Calculated properties

tetragonal Cd2TeSe(1 0 0) (No. 115) by r2SCAN => semilocal EA 4.75 eV, E_vac − E_VBM (semilocal DFT) 5.68 eV
InSbTe3 (R3m) by r²SCAN+rVV10 => mean atomic volume 32.1 Å³/atom
monoclinic Ho2WO6(0 0 1) (No. 13) by r2SCAN => surface formation energy 1.21 J/m²
monoclinic Sc6N5 (No. 12) by r²SCAN+rVV10 => modulus of elasticity in shear 139 GPa, Young's modulus 331 GPa
cubic ScRuGa3 (No. 221) by r2SCAN => ρ 7.36 g/cc, energy above the convex hull of competing phases -29 meV atom⁻¹, cohesive energy of the solid 4.38 eV/atom, DOS at the Fermi level 0.26 per eV per atom
orthorhombic Y3Ge5, dilute solid solution of indium by PBEsol => dilute heat of solution of In 0.44 eV, heat of solution of indium at its solubility limit 0.52 eV, V(cell with one In solute) − V(pristine cell) 7.8 Å^3
monoclinic FeCo6 (No. 12), dilute solid solution of aluminum by r2SCAN => dilute heat of solution of Al -0.84 eV, heat of solution of aluminum at its solubility limit 0.32 eV, V(cell with one Al solute) − V(pristine cell) 1.1 Å^3
rhombohedral Ba2Ni2Rh(0001) (No. 166), spin-unpolarized by r2SCAN => E_vac − E_F 2.70 eV
triclinic Cu2InAlSeS3 (No. 1) by r²SCAN+rVV10 => ρ 4.55 g/cc, energy above the convex hull of competing phases 25 meV atom⁻¹, cohesive energy of the solid 4.08 eV/atom
tetragonal Pt5SnSi (No. 123) by r2SCAN => mean atomic volume 15.9 Å³/atom
BaLa2ZnS5 (I4/mcm) by r2SCAN => mean atomic volume 24.3 Å³/atom; vs experiment: volume 24.20 Å³/atom (diffraction)
hexagonal CeCuAl (No. 189) by r2SCAN => mean atomic volume 20.2 Å³/atom
monoclinic AgAlTeSe (No. 9) by r²SCAN+rVV10 => net magnetic moment μ 0.00 μB/atom
Ti5Si3 (P63/mcm) by r²SCAN+rVV10 => bulk modulus B 151 GPa; vs experiment: bulk modulus 140 GPa (single crystal, Hill average of elastic constants measured by resonance)
Na2CoGaO4 (R-3m) by r²SCAN+U => heat of formation -1.82 eV/atom
cubic Mg3ZnTe4 (No. 215), Pd_i center by r²SCAN+rVV10 => binding energy (BE) of one additional Pd atom -0.69 eV, ΔV on adding one Pd atom 7.7 Å^3, change in the cell's net magnetic moment due to a single palladium interstitial 0.00 μ_B
HfZr2O (Pnna) by r2SCAN => H adsorption energy (r2SCAN) -1.33 eV
hexagonal Cs2Pt (cesium platinide) (No. 194) by r2SCAN => net magnetic moment μ 0.00 μB/atom
monoclinic CrSb2S4Br (No. 12) by r2SCAN => net magnetic moment μ 0.00 μB/atom
monoclinic C2H4B2O2 (No. 15) by r²SCAN+rVV10 => mean atomic volume 11.4 Å³/atom; vs experiment: volume 12.36 Å³/atom (diffraction)
hexagonal gallium nitride by r²SCANh => calculated band gap E_g 3.13 eV; vs experiment: band gap 3.4 eV (bulk)
ScMn2Al5 (I4/mmm) by r2SCAN => heat of formation -0.39 eV/atom
orthorhombic HfZr2N4 (No. 63) by HSE06 => calculated minimum direct band gap 0.92 eV, calculated band gap with SOC 0.68 eV
CsHf2Sb3O12 (R-3c) by evGW0 => calculated band gap E_g 6.20 eV